DFT results

K2MgSiTe4 (No. 121) by HSE06 hybrid DFT → calculated least direct gap 2.08 eV, density 3.97 g/cm³, energy above competing phases -7 meV/atom
YInS3 (yttrium indium sulfide) (No. 11) by HSE06 hybrid DFT → calculated least direct gap 3.03 eV
Ba2CdTeO6 (No. 148) by HSE06 hybrid DFT → calculated least direct gap 2.92 eV; vs observed: Ba2CdTeO6 (I4/m): band gap = 3.3 eV (powder, diffuse reflectance)
Mg3ZnTe4 (P-43m) by HSE06 hybrid DFT → calculated least direct gap 2.82 eV, calculated band gap with spin-orbit coupling 2.53 eV
Sr2Mg(BO3)2 (No. 12) by HSE06+D3 → calculated least direct gap 6.67 eV, density 4.36 g/cm³, energy above competing phases -19 meV/atom; vs observed: optical gap = 7.21 eV (single crystal, UV cut-off edge in transmission)
Ni2Si(P2O7)2 (No. 15) by r2SCAN+U → calculated least direct gap 4.46 eV
CaHf(BO3)2 (R-3) by PBE0 → calculated least direct gap 7.75 eV, calculated band gap with spin-orbit coupling 7.73 eV, density 4.94 g/cm³, energy above competing phases -2 meV/atom
RaSrTi2O6 (radium strontium titanium oxide) (No. 107) by HSE06 hybrid DFT → calculated least direct gap 3.36 eV
CuMg2InS4 (copper magnesium indium sulfide) (No. 121) by r2SCAN+rVV10 → calculated least direct gap 1.53 eV
CrSbS3 (Pnma) by HSE06 hybrid DFT → calculated least direct gap 2.10 eV, calculated band gap with spin-orbit coupling 1.60 eV; vs observed: band gap = 0.9 eV (resistivity against temperature)
Ga2SbAs (I-42d) by HSE06+D3 → calculated least direct gap 1.28 eV, calculated band gap with spin-orbit coupling 1.11 eV, density 5.65 g/cm³, energy above competing phases 17 meV/atom; vs observed: GaAs0.5Sb0.5 (alloy, F-43m): band gap = 0.81 eV
ScGaO3 (scandium gallium oxide) (No. 165) by PBE0 → calculated least direct gap 5.54 eV, density 4.97 g/cm³, energy above competing phases 4 meV/atom
ZnInSbTe (No. 160) by HSE06+D3 → calculated least direct gap 1.16 eV, density 5.82 g/cm³, energy above competing phases 45 meV/atom
P2TeSe2 (No. 12) by HSE06 hybrid DFT → calculated least direct gap 1.21 eV
RhBO3 (No. 167) by PBE0 → calculated least direct gap 4.07 eV, density 6.03 g/cm³, energy above competing phases -61 meV/atom
Zn5TeSe4 (No. 82) by HSE06 hybrid DFT → calculated least direct gap 2.38 eV